{"formula": "Zr2AsN", "sg": "P63/mmc", "xc": "r2SCAN meta-GGA", "ρ(300 K) for 8 nm × 8 nm wire from r2SCAN [micro-ohm cm]": 50.7}
{"formula": "HoCuAl2", "sg": "R-3m", "xc": "phonons alone in r²SCAN, at 300 K", "mean free path of conduction electrons at 300 K with the r2SCAN meta-GGA [nm]": 5.2}
{"formula": "tetragonal Li2SnSiS4", "sg": "I-42m", "xc": "r²SCAN+rVV10", "electron density-of-states effective mass [m₀]": 1.92, "effective electron mass m_n* in the direction of lowest mass [m₀]": 0.31, "electron effective mass in the heaviest direction [m₀]": 1.01, "CB to CB+1 separation ΔE at the CBM k-point [eV]": 0.73, "hole density-of-states effective mass [m₀]": 3.28, "smallest principal effective mass of holes [m₀]": 0.47}
{"formula": "PbGa2Br8", "sg": "C2/m", "xc": "rev-vdW-DF2", "E_form [eV per atom]": -0.8}
{"formula": "wakefieldite (YVO4)", "xc": "r²SCAN+rVV10", "remark": "without LO-TO splitting", "highest Γ-point phonon frequency [cm-1]": 920, "experiment": "highest zone-centre phonon 891.1 cm⁻¹ (Raman)"}
{"formula": "tetragonal Cu2ZnHfTe4", "sg": "P-42m", "xc": "PBE, of the electrons alone", "refraction index": 2.891, "birefringence magnitude": 0.042}
{"formula": "tetragonal RaSeO4", "sg": "I4_1/a", "xc": "r2SCAN meta-GGA", "E_form [eV per atom]": -1.8}
{"formula": "orthorhombic PbHfO3", "sg": "Ima2", "xc": "r2SCAN meta-GGA", "clamped-ion dielectric permittivity ε(∞)": 5.48, "min. optical phonon freq. (Γ point) [cm-1]": -13, "highest Γ-point phonon frequency including LO–TO splitting [cm-1]": 804}
{"formula": "trigonal KMgHF2", "sg": "P-3m1", "xc": "r²SCAN+rVV10", "magnetic moment per atom [μ_B/atom]": 0.0}
{"formula": "IrPtB", "sg": "Fddd", "xc": "DFT-LDA", "TDDFT reflectance at 58.4 nm [%]": 26.9, "TDDFT reflectance at 30.4 nm [%]": 2.61, "1/α at 58.4 nm (TDDFT) [nm]": 4.8, "1/α at 30.4 nm (TDDFT) [nm]": 12.4}
{"formula": "rhombohedral AgBi(CO3)2", "sg": "R-3", "xc": "HSE06, on the structure from r²SCAN, of the electrons alone, at long wavelengths", "Δn (HSE06)": 0.289, "HSE06 refractive index": 1.878}
{"formula": "LiCN", "sg": "Pmmn", "case": "gap: G0W0", "xc": "the Bethe-Salpeter equation (on r²SCAN's bands)", "BSE binding energy of the lowest singlet exciton [eV]": 2.385, "splitting between the lowest singlet and the lowest bright exciton [meV]": 0.000, "total oscillator strength f_tot of the first bright exciton [per nm³]": 1.67, "ΔE_ST [meV]": 1195.1}
{"formula": "orthorhombic K2NaBP2", "sg": "Immm", "xc": "r²SCAN+rVV10", "average volume per atom [A^3/atom]": 27, "experiment": "K2NaBP2 (C2/m): volume 27.16 Å³/atom (diffraction)"}
{"formula": "monoclinic Ba2AuO3", "sg": "C2/m", "xc": "r2SCAN meta-GGA", "density [g/cm³]": 7.66, "cohesive energy (E_coh) [eV per atom]": 4.74}
{"formula": "hexagonal AcBr3", "sg": "P6_3/m", "case": "temperature: 300", "xc": "r²SCAN+rVV10", "r2SCAN-BTE phonon thermal conductivity at 300 K, maximised over all directions [W/(m·K)]": 2.33, "minimum principal component of κ_ph(300 K) from the BTE at the r²SCAN level [W/(m·K)]": 1.30, "κ_L anisotropy (max/min) at 300 K from the r²SCAN phonon BTE": 1.79, "directionally averaged lattice thermal conductivity κ_l at 300 K for a monoisotopic composition (Peierls–Boltzmann equation, r2SCAN) [W/(m·K)]": 1.65, "average frequency-normalised phonon linewidth at 300 K (Boltzmann transport, r2SCAN) [%]": 1.9, "coherence fraction κ_C/(κ_P + κ_C) at 300 K from r2SCAN BTE calculations [%]": 7}
{"formula": "CsMgVO4", "sg": "R3", "xc": "r²SCAN+rVV10", "E_form [eV per atom]": -2.7}